When In2Al3As4Sb (Imm2) is calculated with HSE06, the calculated band gap Eg is 1.25 eV.
When CaSr₃O₄ (Pm3̄m) is calculated with HSE06, the calculated band gap Eg is 4.84 eV.
We ran r2SCAN on Sc4SnSb2Se (I-42m) and found that its calculated band gap Eg is 0.83 eV.
When Al4SnC2Se (P-6m2) (on the lattice of Sc4SnC2Se) is calculated with PBEsol, the calculated band gap Eg is 0.00 eV.
We ran r2SCAN on MnFe8Ni3 (Pmmm) and found that its calculated band gap Eg is 0.00 eV.
We ran r2SCAN on AlCo₃MoTi₃ (P6̄m2) and found that its calculated band gap Eg is 0.00 eV.
When W₃TaS₇Te (P3m1) (+3% uniaxial strain along [11-20], other dimensions held) is calculated with r²SCAN+D3(BJ), the calculated band gap Eg is 0.00 eV.
Experiment gives unstrained TiSi2 (ε) a band gap of 0 eV (metallic, no gap). When C40 TiSi2 (P6222) (-1% biaxial strain in the (10-10) plane) is calculated with r2SCAN, the calculated band gap Eg is 0.00 eV.
We ran evGW@r²SCAN on KrF3 (P21/c) (at 1 GPa) and found that its calculated band gap Eg is 7.90 eV.
When cubic perovskite TaSrO₃ (Pm3̄m) (+3% biaxial strain in the (110) plane) is calculated with HSE06, the calculated band gap Eg is 0.00 eV.
When In2BPAs2 (Pm) is calculated with HSE06, the calculated band gap Eg is 0.00 eV.
We ran PBEsol on Ni₃IrZr₂ (R3̄m) and found that its calculated band gap Eg is 0.00 eV.
When Ag2HgSnTe4 (Amm2) is calculated with HSE06, the calculated band gap Eg is 0.00 eV.
We ran r²SCAN-L on SnAg₂STe₂ (P3m1) (on the lattice of In2SnSTe2) (remark: doubtful: it relaxed to a cell whose proportions differ from the given one's by over 8%) and found that its calculated band gap Eg is 0.00 eV.
When SnNbS₂Se₂ (P3̄m1) is calculated with PBEsol+DMFT, the calculated band gap Eg is 0.00 eV.
When Ti3Te4 (C2/m) (at 4.5 GPa) is calculated with mBEEF, the calculated band gap Eg is 0.00 eV.
We ran r²SCAN+D3(BJ) on Mn₂CaO₈ (P3̄m1) and found that its calculated band gap Eg is 1.87 eV.
When In₃HfTi₁₂ (Imm2) (at 1.5 GPa) is calculated with r2SCAN, the calculated band gap Eg is 0.00 eV.
We ran PBEsol+DMFT on NiBa₄P (P2/m) and found that its calculated band gap Eg is 0.00 eV.
When C7H10Se5 (P1) is calculated with B3LYP, the calculated band gap Eg is 2.76 eV.
When C₅H₄Br₂OS₂ (C2/c) is calculated with GW (G0W0@PBE), the calculated band gap Eg is 4.40 eV.
When CoPbBaGe₂ (I4mm) is calculated with r2SCAN, the calculated band gap Eg is 0.00 eV.
We ran B3LYP on Sc₄CaBaO₈ (F4̄3m) and found that its calculated band gap Eg is 5.34 eV.
When Pu₂SOBr₂ (P4̄m2) is calculated with r2SCAN (remark: doubtful), the calculated band gap Eg is 0.00 eV.
When VHfO₄ (C2/m) (+2.4% biaxial strain in the (001) plane, other dimensions held) is calculated with HSE06, the calculated band gap Eg is 3.20 eV.
When HfMoSn2Se8 (C2/m) (-2.25% biaxial strain in the (010) plane, other dimensions held) is calculated with HSE06, the calculated band gap Eg is 0.00 eV.
We ran rev-vdW-DF2+U on Cu₂Na₂Rb₂SbP (Pm) and found that its calculated band gap Eg is 0.53 eV.
Experiment gives SnNi3 (P63/mmc) a band gap of 0 eV (a metal, no gap). We ran PBEsol+SOC on L12 SnNi₃ and found that its calculated band gap Eg is 0.00 eV.
We ran HISS on SnPb₃SeTe₃ (R3m) and found that its calculated band gap Eg is 0.81 eV.
We ran HSEsol on ZrCdN₂ (I4₁/amd) and found that its calculated band gap Eg is 1.50 eV.
We ran LDA on Sn₂Si₄C₃Ge₃ (Pmm2) (+1% biaxial strain in the (010) plane) and found that its calculated band gap Eg is 0.00 eV.
We ran HSE06 on Cs3KRb2O6 (Imm2) (-1.2% biaxial strain in the (001) plane) and found that its calculated band gap Eg is 3.22 eV.